First-principles data

1. monoclinic Mg2Ga2PN5 (P2_1, #4): r2SCAN+rVV10 calculated least direct gap 3.76 eV
2. orthorhombic CsNaPdTe2 (Cmc2_1, #36): HSE06 calculated least direct gap 1.89 eV
3. TaNbO4 (Pc): HSE06 calculated least direct gap 1.49 eV
4. NaNdMnWO6 (P21): HSE06 (remark: 4f levels left out) calculated least direct gap 3.31 eV
5. ReO3-type CaZrF6: HSE06 calculated least direct gap 9.25 eV
6. olivine-type Mg2GeS4: r2SCANh calculated least direct gap 3.60 eV, calculated band gap with spin-orbit coupling 3.48 eV, density 2.89 g/cm³, energy above competing phases -38 meV/atom
7. Ca2CuZn2N3 (C2/c), no spin: r2SCAN calculated least direct gap 1.26 eV
8. orthorhombic Sr2YAlO5 (Pbcn, #60): r2SCAN calculated least direct gap 3.85 eV
9. FeSc2GaO6 (Pna21): r2SCAN+U calculated least direct gap 2.59 eV
10. LiMnMoO4F (C2/c): HSE06 calculated least direct gap 3.30 eV, calculated band gap with spin-orbit coupling 3.28 eV
11. NaCaGd2Y3O5Br2Cl4 (Cm): HSE06 calculated least direct gap 1.70 eV
12. Sr2LaScO5 (P1): r2SCAN calculated least direct gap 3.94 eV
13. monoclinic C3N (C2/m, #12): HSE06 calculated least direct gap 2.15 eV
14. orthorhombic AgNiPS4 (Pna2_1, #33): r2SCAN+rVV10 calculated least direct gap 0.81 eV
15. orthorhombic Sb2S3: r2SCAN+rVV10 calculated least direct gap 1.59 eV [observed: smallest direct gap 1.72 eV (single crystal, optical absorption)]
16. ZrO2 (P-6), no spin: r2SCAN calculated least direct gap 2.75 eV [observed: ZrO2 (monoclinic, P21/c): smallest direct gap 5.3 eV (electron energy loss spectroscopy)]